DFT results

## SiO₂ (P6₂22), (10-10) in-plane biaxial strain of +3%
PBEsol results
mean atomic volume: 14.2 Å³/atom
lab value: unstrained SiO2 (P6222): volume 13.23 Å³/atom (diffraction)